Computed values

formula  space group  method  calculated energy gap [eV]  experiment
Na2LiP (sodium lithium phosphide)  P6_3/mmc, No. 194  LAK  1.91  -
Li4AgCl5 (lithium silver chloride)  P2_1, No. 4  HSE  5.32  -
KGeBr3  I4/mcm  r2SCAN+rVV10  0.69  -
K2AgPdCl6 (potassium silver palladium chloride)  P4/mnc, No. 128  HSEsol  0.00  -
MgHgSiS4  I-4, No. 82  HSE  2.88  -
LiBF4  P-42m  HSE  10.81  -
NaLiBa2F6 (sodium lithium barium fluoride)  Fm-3m, No. 225  r2SCAN0  9.73  -
MnRuRhSb (manganese ruthenium rhodium antimonide)  F-43m, No. 216  r²SCAN  0.00  -
Li3MnFe2O6  C2/m  r2SCAN+U  0.93  -
InIrF6  R-3  HSE  3.79  -
TaI3Br  Pm, No. 6  HSE  1.48  -
SrMnN2  R-3m  HSE  1.47  -
Na2Al2As2O  P-6m2, No. 187  HSE  2.65  -
Ba4Nb2WO12  R3m  HSE  4.18  -
MnCrO4  I41/a  r2SCANh  1.04  -
RbBe3H7 (rubidium beryllium hydride)  P1, No. 1  r2SCAN+rVV10  4.89  -
tetradymite (Bi2Te2S)  R-3m, No. 166  r2SCAN+rVV10  0.60  band gap = 0.22 eV (polycrystal, from the Seebeck coefficient against temperature)
Ag2SiP2  I-42d, No. 122  HSE  0.57  -
RbBi2F7 (rubidium bismuth fluoride)  Cmmm, No. 65  r²SCAN  4.28  -
TlAl3Te5 (thallium aluminum telluride)  P2_1, No. 4  HSE  1.53  -
LiFePO4  P4/n  r2SCAN+U+rVV10  3.77  -
BaThBr6 (barium thorium bromide)  C2/m, No. 12  HSE  4.26  -
CaHgZrF6 (calcium mercury zirconium fluoride)  F-43m, No. 216  r²SCAN  3.52  -
PtSnSe (platinum tin selenide)  Pca2_1, No. 29  HSE  0.65  -